TaPtCoZn (F-43m) was studied in rMS-RPBEl (remark: not the ground state), where its formation energy equals -0.4 eV/atom.
Within DFT-LDA, ScSb5Te9 (No. 156) (remark: doubtful: it includes the strain energy of another functional's geometry) is found to have a formation energy of -0.3 eV/atom.
PdCuSn4 (No. 123) (constrained to the PdAgSn4 lattice) was studied in DFT (PBEsol), where its calculated band gap Eg equals 0.0 eV.
Within r2SCAN meta-GGA, CsRb2TcO4 (No. 82) (remark: doubtful: two programs disagree under PBEsol) is found to have a formation energy of -1.7 eV/atom.
La2AgAuO4 (No. 2) (-1% [010] uniaxial strain) was studied in r2SCAN meta-GGA (remark: doubtful), where its directional harmonic mean hole mass ⟨1/mh*⟩⁻¹ equals 0.857 m_0.
Mg2SnTe4 (I-42m) was studied in DFT (PBEsol), where its bulk elastic modulus equals 20 GPa.
chalcopyrite cadmium germanium arsenide was studied in SCAN0, where its calculated band gap Eg equals 1.3 eV. As measured, it has a band gap of 0.53 eV (chalcopyrite, 298 K).
CsCN (cesium cyanide) (No. 59) was studied in r2SCAN-L, where its calculated direct band gap equals 5.322 eV.
Mg2AsN3 (Cmc21) was studied in DFT-LDA, where its calculated direct band gap equals 2.948 eV.
trigonal Se (P3121) (+1.5% shear strain between [11-20] and [0001]) was studied in mBJ (remark: doubtful: the result may owe much to the strain of another method's geometry), where its photon energy at which the absorption coefficient reaches 10 μm⁻¹ equals 2.296 eV.
Cs3RbNa2BiAs (No. 156) was studied in MACE-MPA-0 (machine-learned potential), where its bulk elastic modulus equals 10 GPa.
PbO (P63mc) was studied in DFT-LDA, where its elastic constant C33 equals 36.37 GPa, its elastic constant C44 equals 10.34 GPa and its isotropic Poisson ratio (VRH) equals 0.412.
NiCu6Zn (No. 123) (+1.5% (001) biaxial strain, out-of-plane dimension fixed) was studied in DFT (PBEsol), where its calculated band gap Eg equals 0.0 eV.
AlTaNi2 (No. 123) was studied in DFT (PBEsol), where its θD^el equals 404.0 K. In experiments on AlTaNi2 (Fm-3m), the Debye temperature is 299 K (calorimetric, low-temperature specific heat).
Within HSE06 hybrid DFT, V2CTe (No. 194) is found to have a formation energy of -0.4 eV/atom.
ordered In0.75Al0.25As0.5Sb0.5 (No. 115) (ε = +3.6% along [100], all other strain components zero) was studied in r2SCAN meta-GGA, where its strain energy per atom equals 11.00 meV per atom and its σ (uniaxial, tension positive) equals 3.086 GPa.
Within DFT (PBEsol), Mn3Fe3Co2Ni4 (No. 10) is found to have a cell volume per atom of 11 Å³/atom.
Fe4Ni3 (No. 139) (-3.6% [001] uniaxial strain) was studied in r2SCAN meta-GGA, where its lattice parameter a equals 2.528 angstrom, its lattice parameter c equals 24.56 angstrom, its volumetric mass density equals 8.455 g cm⁻³, its average nearest-neighbor distance equals 2.468 angstrom, its shortest Ni–X distance (X in the first shell) equals 2.450 angstrom and its maximum first-shell bond length around nickel equals 2.528 angstrom.
Within DFT (PBEsol), Ti4IrRh3As4 (No. 215) is found to have a formation energy of -0.9 eV/atom.
HfTiAu2 (C2/m) was studied in DFT (PBEsol) (remark: doubtful: it relaxed to a cell whose proportions differ from the given one's by over 8%), where its electronic DOS in a window of about ±0.2 eV centered on the Fermi energy equals 0.800 states/eV per atom, its spin polarisation in the vicinity of the Fermi level equals 16.45 % and its maximum local spin moment equals 0.767 Bohr magnetons.
FeIr3 (No. 221) (+2.25% (111) biaxial strain, out-of-plane dimension fixed) was studied in PBEsol+DMFT (remark: doubtful: differences from other cells or methods may come from unequal k-meshes, smearings or other settings), where its largest screened d-shell local moment in the paramagnetic phase equals 1.252 Bohr magnetons, its largest instantaneous d-shell magnetic moment equals 2.213 Bohr magnetons and its mass enhancement m*/m equals 1.676.
Within r2SCANh, MnLi2SiTe4 (No. 121) (constrained to the MgLi2SiTe4 lattice) is found to have a net spin moment of 0.6 Bohr magnetons per atom.
Within MS2, HfPtCuIn (No. 216) is found to have an electronic DOS in a window of about ±0.2 eV centered on the Fermi energy of 0.364 states/eV per atom and a mean Fermi velocity ⟨vF⟩ of 4.823 10⁵ m/s.
Hf3Te2 (No. 139) was studied in rVV10, where its cell volume per atom equals 26 Å³/atom.